With DFT-PBEsol, we obtain for substitutional iodine on the bromine site in cubic perovskite CsYbBr3 (substituted fraction x = 1/24) a calculated largest E_g near the Fermi energy of 0.550 eV and a calculated E_gap (HOMO-LUMO) of 0.550 eV.
Calculations on substitutional nickel on the gallium site in chalcopyrite CuGaSe2 (substituted fraction x = 1/10) with PBE0 (remark: doubtful) yield a calculated largest E_g near the Fermi energy of 0.812 eV and a calculated E_gap (HOMO-LUMO) of 0.812 eV. When undoped CuGaSe2 (chalcopyrite, I-42d) is measured, the band gap is 1.7 eV.
With HSEsol, we obtain for La2ScFeO6 in P-1 (remark: not the ground state) a calculated largest E_g near the Fermi energy of 3.284 eV, a calculated E_gap (HOMO-LUMO) of 3.284 eV and a max. atomic spin moment m_s of 4.160 Bohr magnetons.
Calculations on substitutional silver on the strontium site in SrWO4 in C2/c (substituted fraction x = 1/4) with DFT-PBEsol yield a calculated largest E_g near the Fermi energy of 3.229 eV and a calculated E_gap (HOMO-LUMO) of 0.235 eV.
With HISS+SOC, we obtain for substitutional lutetium on the lanthanum site in La3ZnAlS7 in P63 (substituted fraction x = 1/12) (remark: doubtful: the cell isn't fully relaxed) a calculated largest E_g near the Fermi energy of 3.729 eV and a calculated E_gap (HOMO-LUMO) of 3.729 eV.
With optPBE-vdW, we obtain for substitutional iridium on the silicon site in orthorhombic SiSe2 (substituted fraction x = 1/12) a calculated largest E_g near the Fermi energy of 0.770 eV and a calculated E_gap (HOMO-LUMO) of 0.282 eV. Measurements on undoped SiSe2 (phase not stated) find a band gap of 2.4 eV.
Calculations on a neutral vacancy on the zinc sublattice (site 2 of 2) in MgZn2S3 in P63mc (36-atom simulation cell) with DFT-PBEsol (remark: doubtful: the moment doesn't fit the electron count, so bands are partly filled on this k-mesh) yield a calculated largest E_g near the Fermi energy of 2.079 eV and a calculated E_gap (HOMO-LUMO) of 0.000 eV.
With DFT-r2SCAN, we obtain for Ag2InGaSe2Te2 in C2 a calculated largest E_g near the Fermi energy of 0.645 eV and a calculated E_gap (HOMO-LUMO) of 0.645 eV.
Calculations on Zn3MoN4 in Pmn21 with DFT-HSE06 yield a calculated largest E_g near the Fermi energy of 3.398 eV and a calculated E_gap (HOMO-LUMO) of 3.398 eV.
With DFT-HSE06, we obtain for substitutional sulfur on the oxygen site (4-fold site) in M-type GdTaO4 (substituted fraction x = 1/16) a calculated largest E_g near the Fermi energy of 4.672 eV, a calculated E_gap (HOMO-LUMO) of 4.672 eV, a total spin magnetic moment of the cell of 28 Bohr magnetons and a max. atomic spin moment m_s of 6.845 Bohr magnetons.
With DFT-r2SCAN, we obtain for a neutral N vacancy (next to 1 In and 5 Sc) in Sc6InN7 in R-3 (28-atom cell) a calculated largest E_g near the Fermi energy of 0.645 eV and a calculated E_gap (HOMO-LUMO) of 0.000 eV.
With DFT-HSE06, we obtain for substitutional aluminum on the boron site in BaB2GeO6 in R-3 (doped with 7.14% aluminum) a calculated largest E_g near the Fermi energy of 5.995 eV and a calculated E_gap (HOMO-LUMO) of 5.995 eV.
Calculations on substitutional zinc on the cadmium site (site 3 of 4) in Cd2SeTe in Cm (substituted fraction x = 1/16) with DFT-r2SCAN yield a calculated largest E_g near the Fermi energy of 0.929 eV and a calculated E_gap (HOMO-LUMO) of 0.929 eV.
With r²SCAN+rVV10, we obtain for a neutral W vacancy in LiFeW2O8 in C2/c (48-atom cell) (remark: not the ground state) a calculated largest E_g near the Fermi energy of 0.730 eV and a calculated E_gap (HOMO-LUMO) of 0.730 eV.
With r²SCAN+rVV10, we obtain for substitutional chlorine on the arsenic site in zinc-blende GaAs in F-43m (substituted fraction x = 1/27) a calculated largest E_g near the Fermi energy of 0.691 eV and a calculated E_gap (HOMO-LUMO) of 0.000 eV. In the lab, undoped GaAs (zincblende, F-43m) shows a band gap of 1.42 eV (300 K, spectroscopic ellipsometry).
With PBE0, we obtain for Bi4Si3O12 in I-43d a calculated largest E_g near the Fermi energy of 6.121 eV and a calculated E_gap (HOMO-LUMO) of 6.121 eV. When it is measured, the optical gap is 4.35 eV (single crystal, transmission cut-off wavelength).